compound & space group & case & experimental value & functional & remark & result \\
\hline
WSiC2 & No. 186 & ε_biax = -1% in the (0001) plane & - & PBE & without LO-TO splitting & highest-frequency Γ mode without LO–TO splitting 791 1/cm \\
Ga & Cmce & -0.8% uniaxial strain along [010] & - & MACE-MPA-0 (machine-learned potential) & - & lowest optical-branch frequency at the BZ center (negative for an imaginary mode) 60.20 1/cm \\
BaSrCa2Sn2 & Pmn21 & +3.6% shear strain between [001] and [100] & - & PET-OMAD-S (machine-learned potential) & - & ΔE vs. the undeformed cell 3.307 meV/atom; shearing stress 0.853 GPa \\
Sn2ZrPtS4Se4 & - & two-dimensional (2D) nanosheet, in-plane uniaxial ε = +3%, ⊥ shortest lattice translation & - & PET-MAD-S 1.6 (machine-learned potential) & - & ΔE vs. the undeformed cell 7.065 meV/atom; uniaxial stress as force per unit width (positive for tension) 1.867 N/m \\
cubic SnTe & - & +2.4% uniaxial strain parallel to [110] & unstrained SnTe (Fm-3m): volume = 31.45 Å³/atom (diffraction) & PET-MAD-S 1.6 (machine-learned potential) & - & average volume per atom 32.8 A^3/atom \\
Ge2N2O & No. 36 & - & - & HSE06@PBE & - & calculated band gap 4.29 eV \\
Cd3Mg4O7 & Imm2 & +0.5% uniaxial strain along [010] & - & r2SCAN & - & electron effective mass 0.28 m0 \\
MgNiFe4O8 & No. 160 & ε_biax = -2.4% in the (0001) plane & - & MACE-MPA-0 (machine-learned potential) & not the ground state & ΔE vs. the undeformed cell 12.20 meV/atom; mean biaxial stress (tension positive) -7.228 GPa \\
CsAgCl2 & P-3m1 & - & - & PBEsol & doubtful & orientationally averaged effective hole mass (harmonic average) 1.451 m0 \\
MoMn & Cmmm & +1% uniaxial strain along [100] & - & MS2 & - & total magnetic moment per atom 0.67 Bohr magnetons per atom \\
MgZn5O6 & No. 8 & ε_biax = -1.2% in the (001) plane & - & PBE & - & a 16.86 Å; unit-cell edge length b 3.254 Å; unit cell dimension c 5.340 Å; ρ 5.069 g/cm3; average distance from each atom to its closest neighbor 1.988 Å; d_min(Zn–first shell) 1.991 Å \\
Cd4S2TeSe & P4mm & - & - & rVV10 & - & average volume per atom 25.4 A^3/atom \\
clinoenstatite (MgSiO3) & No. 14 & ε_biax = -0.8% in the (010) plane & unstrained MgSiO3 (P21/c): volume = 10.61 Å³/atom (diffraction) & SevenNet-l3i5 (machine-learned potential) & - & average volume per atom 10.7 A^3/atom \\
ZnCd3O4 & No. 107 & - & - & r2SCAN+rVV10 & doubtful: it includes the strain energy of another functional's geometry & heat of formation -1.02 eV atom⁻¹ \\
rhombohedral InSe & - & -2% uniaxial strain parallel to [0001] & unstrained InSe (rhombohedral, R3m): band gap = 1.32 eV (indirect) & HSE06@PBE & doubtful: a single step from semilocal orbitals may not be sound here & calculated band gap 0.64 eV \\
CrFeB4 & P-6m2 & +1% uniaxial strain along [1-100] & - & PBEsol & - & a 2.792 Å; unit cell dimension c 6.922 Å; ρ 5.409 g/cm3; average distance from each atom to its closest neighbor 1.867 Å; d_min(Cr–first shell) 2.120 Å; d_max from Cr to its first coordination shell 2.135 Å \\